Calculated properties

B2 LiMg / MACE-MPA-0 (machine-learned potential) / arithmetic mean of the Voigt and Reuss shear moduli 15.20 GPa / Young's modulus (Voigt–Reuss–Hill average) 37.70 GPa / elastic stiffness c11 32.36 GPa / elastic stiffness c12 20.13 GPa / elastic stiffness c44 27.48 GPa
WSe$_{3}$ (Pm-3m) / PET-MAD-S 1.6 (machine-learned potential) / arithmetic mean of the Voigt and Reuss shear moduli 22.41 GPa / Young's modulus (Voigt–Reuss–Hill average) 61.45 GPa / elastic stiffness c11 176.1 GPa / elastic stiffness c12 31.06 GPa / elastic stiffness c44 7.31 GPa
Pb2ZrHfO6 (Cm) / DFT-PBE / arithmetic mean of the Voigt and Reuss shear moduli 56.72 GPa / Young's modulus (Voigt–Reuss–Hill average) 147.6 GPa / Poisson's ratio (Voigt–Reuss–Hill average) 0.301 / polycrystalline P-wave velocity 4.779 km/s / shear sound speed (polycrystalline) 2.548 km/s
diamond cubic Si (Fd-3m) / GFN1-xTB (tight binding) / arithmetic mean of the Voigt and Reuss shear moduli 47.09 GPa / Young's modulus (Voigt–Reuss–Hill average) 119.0 GPa / elastic stiffness c11 129.4 GPa / elastic stiffness c12 61.32 GPa / elastic stiffness c44 58.51 GPa / Poisson's ratio (Voigt–Reuss–Hill average) 0.264 [expt.: shear modulus 66.5 GPa, Young's modulus 165 GPa (bulk), C11 165.77 GPa (diamond structure, 298 K), C12 63.9 GPa (diamond cubic, single crystal, 300 K, picosecond acoustics phonon imaging), C44 80 GPa (single crystal, 300 K), Poisson's ratio 0.27 (diamond, single crystal, 300 K)]
BaSrAl8 (Cmmm) / DFT-PBEsol (remark: doubtful) / arithmetic mean of the Voigt and Reuss shear moduli 44.94 GPa / Young's modulus (Voigt–Reuss–Hill average) 105.9 GPa / Poisson's ratio (Voigt–Reuss–Hill average) 0.179 / polycrystalline P-wave velocity 5.917 km/s / shear sound speed (polycrystalline) 3.701 km/s / θ$_{D}$ from elastic constants 431.1 K
Co$_{3}$Ru (Cmmm) / MACE-MPA-0 (machine-learned potential) / arithmetic mean of the Voigt and Reuss shear moduli 118.3 GPa / Young's modulus (Voigt–Reuss–Hill average) 299.2 GPa / Poisson's ratio (Voigt–Reuss–Hill average) 0.265 / polycrystalline P-wave velocity 6.150 km/s / shear sound speed (polycrystalline) 3.480 km/s / θ$_{D}$ from elastic constants 506.0 K
Al$_{2}$NP (P3m1) / PET-MAD-S 1.6+D3(BJ) (machine-learned potential) / arithmetic mean of the Voigt and Reuss shear moduli 63.19 GPa / Young's modulus (Voigt–Reuss–Hill average) 162.7 GPa / elastic stiffness c11 202.4 GPa / elastic stiffness c12 69.26 GPa / elastic stiffness c13 91.00 GPa / elastic stiffness c33 254.2 GPa
ordered Zn$_{0.75}$Cd$_{0.25}$Te (P-43m) / AM05 / arithmetic mean of the Voigt and Reuss shear moduli 20.65 GPa / Young's modulus (Voigt–Reuss–Hill average) 53.70 GPa / elastic stiffness c11 62.54 GPa / elastic stiffness c12 35.93 GPa / elastic stiffness c44 27.72 GPa
ordered SnS$_{0.5}$Se$_{1.5}$ (P3m1) / PET-MAD-S 1.6+D3(BJ) (machine-learned potential) / arithmetic mean of the Voigt and Reuss shear moduli 19.41 GPa / Young's modulus (Voigt–Reuss–Hill average) 49.57 GPa / elastic stiffness c11 111.3 GPa / elastic stiffness c12 40.91 GPa / elastic stiffness c13 14.52 GPa / elastic stiffness c33 35.12 GPa
Hf4S5TeSe2 (Cm) / PET-OMat-S (machine-learned potential) / arithmetic mean of the Voigt and Reuss shear moduli 25.62 GPa / Young's modulus (Voigt–Reuss–Hill average) 63.80 GPa / Poisson's ratio (Voigt–Reuss–Hill average) 0.245 / polycrystalline P-wave velocity 3.449 km/s / shear sound speed (polycrystalline) 2.004 km/s / θ$_{D}$ from elastic constants 225.9 K
MgPbO3 (R3c) / MACE-MPA-0 (machine-learned potential) / arithmetic mean of the Voigt and Reuss shear moduli 64.32 GPa / Young's modulus (Voigt–Reuss–Hill average) 164.2 GPa / elastic stiffness c11 223.4 GPa / elastic stiffness c12 93.50 GPa / elastic stiffness c13 73.87 GPa / elastic stiffness c33 181.3 GPa
InCs$_{2}$SbBr$_{6}$ (Fm-3m) / DFT-PBEsol (remark: doubtful) / arithmetic mean of the Voigt and Reuss shear moduli 7.15 GPa / Young's modulus (Voigt–Reuss–Hill average) 19.03 GPa / elastic stiffness c11 42.50 GPa / elastic stiffness c12 6.98 GPa / elastic stiffness c44 3.47 GPa / Poisson's ratio (Voigt–Reuss–Hill average) 0.332